| crystal | space group | case | method | remark | ω_max(Γ) [cm-1] | expt. |
|---|---|---|---|---|---|---|
| NaCl-type AgCl | - | at p = 2 GPa | PBEsol | without LO-TO splitting | 132 | AgCl (Fm-3m) at ambient pressure: highest zone-centre phonon 105 cm⁻¹ (290 K, far-infrared reflection) |
| omega-Ti | - | at p = 3 GPa | LDA | without LO-TO splitting | 230 | - |
| D022 TiAl3 | - | biaxially strained by +1.5% in the (001) plane | r²SCAN | without LO-TO splitting | 340 | - |
| TaMo3 | Pm-3m | - | PBEsol | without LO-TO splitting | 222 | - |
| NaAlSi | P4/nmm | at 6 GPa | PET-OMAD-S (machine-learned potential) | without LO-TO splitting | 431 | - |
| CdCl2 | R-3m | +0.8% axial strain in the [11-20] direction | PET-MAD-S 1.6+D3(BJ) (machine-learned potential) | without LO-TO splitting | 234 | - |
| CdZrO3 | R-3 | - | LDA | without LO-TO splitting | 647 | - |
| CuAl3 | I4/mmm | - | PET-OMAD-S (machine-learned potential) | without LO-TO splitting | 331 | - |
| B1 ZrN | - | biaxially strained by -2% in the (001) plane | PBEsol | without LO-TO splitting | 558 | - |
| CuTaW2 | P4mm | - | r²SCAN | without LO-TO splitting | 209 | - |
| HfZr2TiN4 | P4/mmm | - | PBEsol | without LO-TO splitting | 552 | - |
| B2 RhAl | Pm-3m | at 1.5 GPa | PET-OMAD-S (machine-learned potential) | without LO-TO splitting | 286 | - |
| cubic RuSe2 | - | - | PBEsol | without LO-TO splitting | 283 | - |
| W2PtAl5 | P4/mmm | - | PET-MAD-S 1.6 (machine-learned potential) | without LO-TO splitting | 359 | - |
| α-Li2O | - | applied [001]–[110] shear of +2.25% | PBE | without LO-TO splitting | 527 | unstrained Li2O (antifluorite, Fm-3m): highest zone-centre phonon 520 cm⁻¹ (powder, Raman spectroscopy) |
| PdPtGe | I-4m2 | - | PBEsol | without LO-TO splitting | 231 | - |
| SbAlP2 | P3m1 | - | PBEsol | without LO-TO splitting | 475 | - |
| zinc-blende GaAs | - | -1.2% axial strain in the [110] direction | bond-order (force field) | without LO-TO splitting | 308 | unstrained GaAs (F-43m): highest zone-centre phonon 267.5 cm⁻¹ (zone-centre TO phonon) |
| YTiSn | P4/nmm | - | r²SCAN | without LO-TO splitting | 227 | - |
| TaWN | P4/nmm | - | PET-OMAD-S (machine-learned potential) | without LO-TO splitting | 615 | - |
| Cd2ZnS3 | I-4m2 | - | PBEsol | without LO-TO splitting | 304 | - |
| cubic Laves phase LaAl2 | Fd-3m | - | PET-OMAD-S (machine-learned potential) | without LO-TO splitting | 306 | - |
| L12 Pd3Sn | Pm-3m | - | PET-OMAD-S (machine-learned potential) | without LO-TO splitting | 203 | - |
| nickeline (NiAs) | P63/mmc | - | PBEsol | without LO-TO splitting | 297 | - |
| Ta2NbC3 | I4/mmm | - | r²SCAN | without LO-TO splitting | 642 | - |
| YSn3 | Pm-3m | on the lattice of YIn3 | r²SCAN | without LO-TO splitting | 163 | - |
| antifluorite Mg2Sn | - | (001) plane strained biaxially by +2%, remaining dimensions unchanged | PET-OMat-S (machine-learned potential) | without LO-TO splitting | 198 | unstrained Mg2Sn (antifluorite, Fm-3m): highest zone-centre phonon 221 cm⁻¹ (ceramic, 300 K, Raman spectroscopy) |
| GaAl2NSb2 | Cm | - | PET-MAD-S 1.6 (machine-learned potential) | without LO-TO splitting | 639 | - |
| AgNiAl3 | P3m1 | - | EAM (force field) | without LO-TO splitting | 297 | - |
| 3R-AgInO2 | - | biaxially strained by +2.4% in the (0001) plane | PBEsol | without LO-TO splitting | 590 | unstrained AgInO2 (3-layer polytype, R-3m): highest zone-centre phonon 614 cm⁻¹ (powder, Raman) |
| AlB2-type YB2 | P6/mmm | - | PET-OMAD-S (machine-learned potential) | without LO-TO splitting | 619 | - |
| NiAl | P-6m2 | - | PBE | without LO-TO splitting | 358 | - |